Computed values

Ba4TiRuO8 (space group Cmmm, no. 65) ([010] axis strained by -1.5%, remaining dimensions unchanged) was studied in DFT (r2SCAN), where its largest spin moment on one atom equals 1.412 μB, its energy relative to the unstrained cell equals 2.493 meV/atom and its uniaxial stress, positive in tension equals -3.100 GPa.
Within HSE12, USb2 (space group Pnma) is found to have a largest spin moment on one atom of 2.073 μB. In the lab, USb2 (ZrSiS type, P4/nmm) shows an ordered moment of 1.9 μB (for U).
Cr4AgHgSe8 (space group F-43m, no. 216) (spin-parallel state) was studied in WC, where its largest spin moment on one atom equals 3.111 μB.
K2MnS2 (space group Ibam, no. 72) (ε_[100] = +0.75%, uniaxial) was studied in LAK, where its largest spin moment on one atom equals 4.367 μB. As measured, unstrained K2MnS2 (orthorhombic K2MnS2 type, Ibam) has an ordered moment of 2.279 μB (single crystal, for Mn, 4 K, single-crystal neutron diffraction).
Within hybrid DFT (HSE06), ScCr2AlO6 (space group R3, no. 146) is found to have a largest spin moment on one atom of 2.615 μB.
Within PBEsol+SOC, GdYO4 (space group Cm, no. 8) is found to have a largest spin moment on one atom of 6.733 μB and a largest orbital moment on one atom, in size of 0.017 μB.
Mn4Ir3PtSn4 (space group P-43m) (spins parallel) was studied in optPBE-vdW, where its largest spin moment on one atom equals 3.617 μB.
CrIBr2 (space group C2, no. 5) (FM) was studied in DFT (r2SCAN), where its largest spin moment on one atom equals 3.011 μB.
Cm3CdO4 (space group R-3m, no. 166) was studied in PBEsol+SOC, where its largest spin moment on one atom equals 6.335 μB and its largest orbital moment on one atom, in size equals 0.155 μB.
Within PBEsol+SOC, CrBrI2 (space group Ama2, no. 40) (remark: not the ground state) is found to have a largest spin moment on one atom of 2.989 μB and a largest orbital moment on one atom, in size of 0.059 μB.
Sc2CoSn (space group P4/mmm) was studied in HISS (remark: doubtful), where its largest spin moment on one atom equals 1.750 μB.
MnIn2SnO6 (space group R3, no. 146) was studied in hybrid DFT (HSE06), where its largest spin moment on one atom equals 4.582 μB.
Within hybrid DFT (HSE06), FeGe2F6 (space group P-1) is found to have a largest spin moment on one atom of 3.740 μB.
Within rev-vdW-DF2+U, ferric phosphate (space group I41/a, no. 88) (pressure: 6 GPa) is found to have a largest spin moment on one atom of 4.307 μB. When FePO4 (Pnma) is measured, the ordered moment is 4.15 μB (for Fe, at 2 K, by neutron diffraction, on a powder).
Within DFT (r2SCAN), CuMn2InS4 (space group I-42m, no. 121) (same cell size and shape as CuMn2InSe4) is found to have a largest spin moment on one atom of 4.458 μB.
BaLa2FeS5 (space group I4/mcm, no. 140) (alternating spin-up and spin-down (101) planes) was studied in WC, where its largest spin moment on one atom equals 2.997 μB.